Simulation summary

- beta-PtO2 in Pnnm, No. 58, (110)-oriented surface, 12.7 Å film: HSE12 (remark: doubtful: it includes the strain energy of another functional's geometry) surface energy 1.92 J/m²
- Fr2ThI6 in P-3m1, No. 164: HISS calculated band gap 4.39 eV
- SnSe2 in R-3m, No. 166, isolated sheet, 2 layers: MS-PBEl calculated band gap 0.91 eV [experiment: bulk SnSe2 (P-3m1): band gap 1.2 eV (300 K, optical absorption)]
- ZnSn2 in Fm-3m, No. 225, neutral Sn self-interstitial (Sn_i), 24-atom cell: r2SCAN (remark: doubtful) density of states within about 0.4 eV of the Fermi level 0.449 states/eV per atom
- Rh6Al2B in Fm-3m, No. 225: optB88-vdW density of states within about 0.4 eV of the Fermi level 0.741 states/eV per atom
- Nb14WPt in Cmmm, No. 65: HSE03 density of states within about 0.4 eV of the Fermi level 0.885 states/eV per atom
- LaNi2GeSb in P4/nmm, No. 129, (110)-oriented surface, 4.3 Å film: TM (remark: doubtful: it includes the strain energy of another functional's geometry) surface energy 1.37 J/m²
- Zr2N2O in I4/mmm: PBEsol (remark: without LO-TO splitting) highest zone-center phonon frequency 750 cm⁻¹
- Ti2RuNi2Al5 in P4/mmm, No. 123, (110)-oriented surface, 6.2 Å film: HSE06 (remark: doubtful: it includes the strain energy of another functional's geometry) surface energy 1.97 J/m²
- Na5GaGe2 in P21/m, No. 11, (100)-oriented surface, 11.1 Å film: LDA (remark: doubtful: it includes the strain energy of another functional's geometry) surface energy 0.38 J/m²
- SiC2N4 in Pn-3m, No. 224, substitutional Ge impurity at the N site (GeN), 1 in 16: SCAN+rVV10 (remark: doubtful: it includes the strain energy of another functional's geometry) substitution energy 5.52 eV
- SnGe4S2Te3 in R3m, No. 160, (11-20)-oriented surface, 4.1 Å film: r2SCAN ionization potential 5.04 eV
- BaAuGe2 in Cmcm, No. 63: LDA density of states within about 0.2 eV of the Fermi level 0.414 states/eV per atom
- PdNi2Au3Sn6 in P-3m1, No. 164, (10-10)-oriented surface, 7.1 Å film: HSE06 calculated band gap 0.00 eV
- Co2PtAl4 in C2/m, No. 12: r2SCAN density of states within about 0.4 eV of the Fermi level 0.408 states/eV per atom, energy of mixing from Pt3Al4 and Co3Al4 in the R-3m structure 11.54 meV/atom
- SnH2F2 in P21, Ga substituting for Sn, 1 in 6: HSE06+D3(BJ) (remark: doubtful: differences from other cells or methods may come from unequal k-meshes, smearings or other settings) largest spin moment on one atom 0.216 μB